DFT (PBEsol) run on orthorhombic ZnSiN2 in Pna21, -1.5% uniaxial strain along [100] finished: total (electronic + ionic) dielectric constant = 9.6
DFT (PBEsol) run on cubic Mg3ZnO4 in Pm-3m, cubic, under +0.75% shear between [001] and [110] finished: total (electronic + ionic) dielectric constant = 12.7
DFT (PBE) run on dolomite-type CaB2SnO6 finished: total (electronic + ionic) dielectric constant = 9.2
r2SCAN meta-GGA run on fluorite ThO2, biaxial ε∥ = +2%, (001) plane finished: total (electronic + ionic) dielectric constant = 23.3 [experiment: unstrained ThO2 (Fm-3m): static permittivity 18.9 (298 K)]
DFT-LDA run on trigonal Ga2CS in P3m1, trigonal finished: total (electronic + ionic) dielectric constant = 12.5
PW91 run on tetragonal ScInN2 in P4/mmm, tetragonal (remark: doubtful) finished: total (electronic + ionic) dielectric constant = 73.9
DFT (PBEsol) run on β-Lu2Si2O7, uniaxial strain ∥ [100]: -2.4% finished: total (electronic + ionic) dielectric constant = 8.9
DFT-LDA run on KBr in Pm-3m, at 8 GPa finished: total (electronic + ionic) dielectric constant = 5.3 [experiment: KBr (Fm-3m) at ambient pressure: static permittivity 4.52 (4.2 K)]
DFT (PBE) run on ScAlN2 in R-3m finished: total (electronic + ionic) dielectric constant = 37.0
DFT (PBEsol) run on cubic Tl2SiF6 in Fm-3m, cubic, biaxial ε∥ = -2%, (111) plane (remark: doubtful) finished: total (electronic + ionic) dielectric constant = 13.7
DFT (PBE) run on trigonal La2YLuO6 in P3m1, trigonal finished: total (electronic + ionic) dielectric constant = 24.1
DFT (PBEsol) run on 4H-ZnS, +1.5% biaxial (0001) strain at constant perpendicular cell length finished: total (electronic + ionic) dielectric constant = 9.3 [experiment: unstrained ZnS (F-43m): static permittivity 8.37 (300 K)]
DFT (PBEsol) run on thiogallate-type CdAl2Se4, biaxial ε∥ = +0.8%, (001) plane finished: total (electronic + ionic) dielectric constant = 9.3
DFT (PBEsol) run on monoclinic In2GaAlO6 in Cm, monoclinic finished: total (electronic + ionic) dielectric constant = 15.3
DFT (PBEsol) run on tetragonal YGaN2 in P-4m2, tetragonal, in the unit cell of InGaN2 finished: total (electronic + ionic) dielectric constant = 12.1
DFT (PBEsol) run on rhombohedral Sn3SiO8 in R-3, rhombohedral, biaxial ε∥ = +0.8%, (0001) plane (remark: doubtful) finished: total (electronic + ionic) dielectric constant = 26.4
PBE+D3(BJ) run on zinc-blende AlAs in F-43m, at 2 GPa finished: total (electronic + ionic) dielectric constant = 11.1 [experiment: AlAs (F-43m) at ambient pressure: static permittivity 10.06 (300 K, derived from the measured refractive index)]
DFT (PBE) run on Ga3YN4 in Cm finished: total (electronic + ionic) dielectric constant = 12.9
DFT (PBEsol) run on orthorhombic MgZn3O4 in Amm2, orthorhombic, uniaxial strain ∥ [010]: -2.4% (remark: doubtful) finished: total (electronic + ionic) dielectric constant = 8.8
DFT (PBEsol) run on orthorhombic Sn2TiSiO8 in Cmm2, orthorhombic finished: total (electronic + ionic) dielectric constant = 20.4
DFT (PBEsol) run on rock-salt LiI, at 3 GPa finished: total (electronic + ionic) dielectric constant = 10.1 [experiment: LiI (Fm-3m) at ambient pressure: static permittivity 16.85]
DFT (PBEsol) run on fluorite CaF2, biaxial ε∥ = -2.4%, (001) plane finished: total (electronic + ionic) dielectric constant = 7.3 [experiment: unstrained CaF2 (fluorite, Fm-3m): static permittivity 6.7 (293 K)]
DFT (PBEsol) run on hexagonal LiBaP in P-62m, hexagonal, +2.4% biaxial (0001) strain at constant perpendicular cell length (remark: doubtful) finished: total (electronic + ionic) dielectric constant = 29.4
PBE+D3(BJ) run on monoclinic ScTaCl8 in P2, monoclinic, biaxial ε∥ = +2%, (001) plane finished: total (electronic + ionic) dielectric constant = 6.5